DFT results

We ran DFT-HSE06 on Li2Mg(CO3)2 (R-3) and found that its theoretical direct gap Eg^dir is 7.38 eV, its mass density is 2.55 g/cm3 and its energy relative to the most stable decomposition products is 24 meV atom⁻¹. We ran DFT-PBE on disodium tungstate (Na2WO4) (P2/c, #13) and found that its average volume per atom is 15.5 Å³ per atom. As measured, Na2WO4 (Fd-3m) has a volume of 13.59 Å³/atom (298 K, diffraction). When ordered La2SnI0.5Cl1.5 (P3m1, #156) is calculated with DFT-HSE06, the theoretical direct gap Eg^dir is 0.69 eV. We ran r2SCAN+U on Cs3Co4O8 (Cm) and found that its average volume per atom is 20.4 Å³ per atom.